Computed values

When CdTiO3 (Pnma) is measured, the band gap is 2.8 eV (powder, diffuse reflectance). vdW-DF2 predicts that cadmium titanium oxide (CdTiO₃) (space group R3c) has a calculated lowest direct bandgap of 2.333 eV.
PBE+D3(BJ) gives ReMoS₂Se₂ (space group P6̄m2) ((0001) biaxial strain, ε = +1.2%) an a-axis lattice constant of 3.188 angstrom, a lattice parameter c of 12.39 angstrom, a volumetric mass density of 7.676 g/cm3, a mean nearest-neighbour distance of 2.471 angstrom, a minimum distance from Se to its nearest neighbors of 2.530 angstrom and a distance from Se to its farthest first-shell neighbor of 2.530 angstrom.
PBE0@PBE gives Al4TeSeS2 (space group P3m1) a calculated lowest direct bandgap of 2.546 eV.
LDA predicts that the lead palladium selenide PbPd₃Se₄ (space group Pmmm) has a calculated band gap of 0.00 eV.